Calculated properties

Task: estimate the DFT-r2SCAN result for Mg2LaAg (F-43m).
Answer: atomic volume 25 Å³ per atom

Q: What does HISS give for NbRhCo4 (F-43m)?
A: The atomic volume is 13 Å³ per atom.

Task: estimate the BLYP result for Zr6AgGa (Pm-3).
Answer: atomic volume 22 Å³ per atom

Q: What does DFT (LDA) give for cesium iodide (P63/mmc)?
A: The atomic volume is 65 Å³ per atom.
In the lab, CsI (Pm-3m) shows a volume of 47.62 Å³/atom (diffraction).

Task: estimate the PET-OMAD-S+D3(BJ) (machine-learned potential) result for Ga5AlN6 (P3m1).
Answer: atomic volume 11 Å³ per atom

Task: estimate the DFT-PBEsol result for Hg2GeSiAs4 (I-4).
Answer: atomic volume 24 Å³ per atom

Q: What does DFT-r2SCAN give for IrIn2 (P4/mmm)?
A: The atomic volume is 20 Å³ per atom.

Q: What does TM give for HfWVN3 (Imm2) (remark: doubtful: it relaxed to a cell whose proportions differ from the given one's by over 8%)?
A: The atomic volume is 10 Å³ per atom.

Task: estimate the r2SCAN+D4 result for lithium aluminum disulfide (P63/mmc).
Answer: atomic volume 19 Å³ per atom

Q: What does HISS+SOC give for Ba2SrCu6Al3 (C2/m)?
A: The atomic volume is 23 Å³ per atom.

Task: estimate the BEEF-vdW result for Ba2CoIn (R3m).
Answer: atomic volume 40 Å³ per atom

Task: estimate the optB88-vdW result for CdHgSe2 (P3m1).
Answer: atomic volume 29 Å³ per atom

Task: estimate the DFT-PBEsol result for tellurium dioxide (C2) (at a pressure of 4.5 GPa).
Answer: atomic volume 13 Å³ per atom
As measured, TeO2 (P41212) at ambient pressure has a volume of 14.70 Å³/atom (diffraction).

Q: What does DFT-HSE06 give for Ta2Pb (I4/mmm)?
A: The atomic volume is 20 Å³ per atom.

Q: What does DFT-PBEsol give for ZrNiSi (C2/m)?
A: The atomic volume is 15 Å³ per atom.

Task: estimate the DFT-r2SCAN result for BeZn2STe2 (P63mc).
Answer: atomic volume 24 Å³ per atom

Task: estimate the DFT-r2SCAN result for LiTiPdAl (F-43m).
Answer: atomic volume 14 Å³ per atom

Q: What does rev-vdW-DF2 give for Pb2Ca2IBr7 (Cm)?
A: The atomic volume is 35 Å³ per atom.

Task: estimate the rVV10 result for Cu2Si (Immm).
Answer: atomic volume 13 Å³ per atom

Q: What does DFT-PBEsol give for Cs3La3S3Te2Se (Cm)?
A: The atomic volume is 35 Å³ per atom.

Task: estimate the PET-OMat-S (machine-learned potential) result for Pt2B (P63/mmc) (+1.5% biaxial strain in the (0001) plane).
Answer: atomic volume 13 Å³ per atom

Task: estimate the vdW-DF3-opt2 result for WCoCu (Imm2).
Answer: atomic volume 12 Å³ per atom

Task: estimate the SG4 result for Ca2AgAl7 (P4mm).
Answer: atomic volume 20 Å³ per atom

Task: estimate the PET-OMat-S (machine-learned potential) result for TaNiCo4 (F-43m).
Answer: atomic volume 12 Å³ per atom